β-cristobalite-like CO2 by MACE-MPA-0 (machine-learned potential) → C44 175.3 GPa, Poisson's ratio (Voigt–Reuss–Hill average) 0.148, polycrystalline longitudinal sound velocity 9.823 km/s, transverse acoustic velocity vT in polycrystalline form 6.315 km/s, elastic-constant Debye temperature TD 1031 K [lab value: CO2 (Pa-3): Poisson's ratio = 0.26 (80 K), longitudinal speed of sound = 2.9 km/s (80 K, sound velocity measurement by Yamashita and Kato), transverse speed of sound = 1.65 km/s (80 K, sound velocity measurement by Yamashita and Kato), Debye temperature = 151.8 K (calorimetric, low-temperature limit)]